| Compound | Symmetry | System | Functional | V/N [Å³/atom] | experiment |
|---|---|---|---|---|---|
| Zn2HgCd3Te6 | P3m1 | - | DFT-LDA | 31.5 | - |
| Rh2MgCaC2 | Fmmm | - | MS-PBEl | 15.1 | - |
| Cu4BaAs2 | Cmmm | at 10 GPa | r2SCAN meta-GGA | 16.5 | Cu4BaAs2 (R-3m) at ambient pressure: volume 18.09 Å³/atom (diffraction) |
| InLuK2O4 | P2/m | - | DFT (PBEsol) | 14.7 | - |
| CuAl2-type NiTa2 | I4/mcm | +3% equibiaxial strain in (001) | BEEF-vdW | 16.4 | unstrained NiTa2 (I4/mcm): volume 15.55 Å³/atom (diffraction) |
| elemental rhodium | I4/mmm | - | DFT-LDA | 13.6 | Rh (Fm-3m): volume 13.75 Å³/atom (diffraction) |
| Y2PtTe | R3m | - | HSE12 | 27.3 | - |
| CoPdNi2 | R3m | +1.2% biaxial strain in the (0001) plane | EAM (force field) | 12.3 | - |
| LiCuAl2SeTe3 | P1 | - | HSE06 hybrid DFT | 27.0 | - |
| CsClF6 | R-3 | - | PBE0-1/3 | 18.0 | - |
| ZnCd3S4 | P-43m | - | vdW-DF2 | 26.3 | - |
| purple plague (gold dialuminide) | Fm-3m | -0.5% equibiaxial strain in (111) | HSE06 hybrid DFT | 18.1 | unstrained AuAl2 (Fm-3m): volume 18.00 Å³/atom (diffraction) |